Simulation summary

| Formula | Space group | Method | Remark | Incompressibility [GPa] | measured |
|---|---|---|---|---|---|
| cubic Y3Ga5O12 | Ia-3d | PET-OMat, Reuss's bound at 300 K, on a structure that the potential relaxed and DFT didn't | - | 146 | bulk modulus 175 GPa (garnet, single crystal, from measured elastic constants, Brillouin scattering) |
| dolomite CaMg(CO3)2 | - | DFT (PBE) | - | 87 | bulk modulus 94.8 GPa (trigonal, 298 K, adiabatic, Hill average from measured single-crystal stiffnesses, ultrasonic pulse) |
| cubic FeV2O4 | - | DFT (PBE) | - | 183 | - |
| hexagonal Ce7Ni3 | P6_3mc | DFT (PBEsol) | it relaxed far from the starting structure | 60 | bulk modulus 24.6 GPa (at room temperature, by x-ray diffraction under pressure, on a powder) |
| LiSrAlF6 | P-31c | B3LYP | - | 61 | - |
| C-type Sc2O3 | - | rev-vdW-DF2 | - | 174 | bulk modulus 189 GPa (powder, equation of state) |
| TbN | Fm-3m | B3LYP | - | 162 | bulk modulus 176 GPa (high-pressure X-ray powder diffraction to 43 GPa) |
| hexagonal Re2C | P6_3/mmc | vdW-DF-cx | - | 424 | bulk modulus 375 GPa (single crystal, single-crystal XRD under compression) |
| pyrochlore Yb2Ti2O7 | - | B3LYP | - | 201 | bulk modulus 219 GPa (high-pressure X-ray diffraction) |
| monoclinic Ga2O3 | - | PET-OMAD, Reuss's bound at 300 K, on a structure that the potential relaxed and DFT didn't | - | 158 | bulk modulus 185 GPa (β, Voigt average from measured single-crystal stiffnesses) |
| scheelite-type BaMoO4 | I4_1/a | AM05 | - | 58 | bulk modulus 56 GPa (scheelite, high-pressure synchrotron powder X-ray diffraction) |
| orthorhombic BaMgF4 | Cmc2_1 | HSE06+D3, Reuss's bound, as under hydrostatic pressure | - | 59 | bulk modulus 60.65 GPa (orthorhombic, 293 K, adiabatic, Hill average of measured single-crystal constants, ultrasonic pulse) |
| Fe3Al | Fm-3m | PBE+D3 | - | 189 | bulk modulus 147 GPa (sound velocities) |
| rutile MgF2 | - | r2SCAN0 | - | 110 | bulk modulus 102 GPa (298 K) |
| hcp Y | - | r2SCAN, Reuss's bound at 300 K | - | 40 | bulk modulus 41 GPa (hcp) |
| gamma-CuI | F-43m | OFR2 | - | 48 | bulk modulus 36.6 GPa (powder, high-pressure neutron diffraction) |